compound; symmetry; method; atomic volume [A^3/atom]; experimental value
AgAuCr2Se4; P-6m2; r2SCAN; 23; -
AlH2P3O10·2H2O; P2/c; r2SCAN+rVV10; 10; volume = 10.31 Å³/atom (296 K, diffraction)
K2PtPuO6; Fm-3m; r2SCAN; 14; -
CsNpGe2Br8; R-3; r2SCAN+rVV10; 35; -
SnSb7; Pm; r2SCAN+rVV10; 30; -
Ba2YTiO6; Fm-3m; r2SCAN; 15; -
TiPd15Sn4; P4/mmm; r2SCAN; 16; -
In7Ga3; P-1; r2SCAN; 25; -
BaLa2YRu; P4/mmm; r2SCAN; 36; -
BiIn2Te3; Immm; r2SCAN+rVV10; 31; -
Cs2NaInI6; Fm-3m; r2SCAN+rVV10; 43; -
La2Ir3In5; Cmc21; r2SCAN; 22; -
Li2SbPO2F6; P1; r2SCAN; 14; -
Y2Rh2Sb; Immm; r2SCAN; 21; -
Sr2La2Mn4O11; I4/mmm; r2SCAN+U; 12; -
Ta3Se4; C2/m; r2SCAN; 20; -
Mo6Fe3RhN2; P21; r2SCAN; 13; -
Zn2MnTaO6; P1; r2SCAN+U; 11; -
PaMo2O8; Cm; r2SCAN; 17; -
Cs2MoI5Br; I4mm; r2SCAN+U+rVV10; 40; -
CaScH5; C2/c; r2SCAN; 10; -
AgBS4O14; P21/c; r2SCAN; 15; -
SrSn2F6; C2/c; r2SCAN; 17; -
C14H16BrNO4; P21; r2SCAN+rVV10; 10; -
UGeSe; I4/mmm; r2SCAN; 23; volume = 21.87 Å³/atom (diffraction)
Ba2PaBr8; C2/m; r2SCAN+rVV10; 40; -
C6H16Br4Cu2N2; P21/c; r2SCAN+rVV10; 11; volume = 11.35 Å³/atom (293 K, diffraction)
Sr3B2N4; P212121; r2SCAN; 16; -
Tl2SI6; Fm-3m; r2SCAN+rVV10; 37; -
Co2FeGa; P4/mmm; r2SCAN; 12; Co2FeGa (Fm-3m): volume = 11.80 Å³/atom (diffraction)
Mg3Au2Zn7; R-3m; r2SCAN; 16; -
WMoSe3S; P3m1; r2SCAN+rVV10; 20; -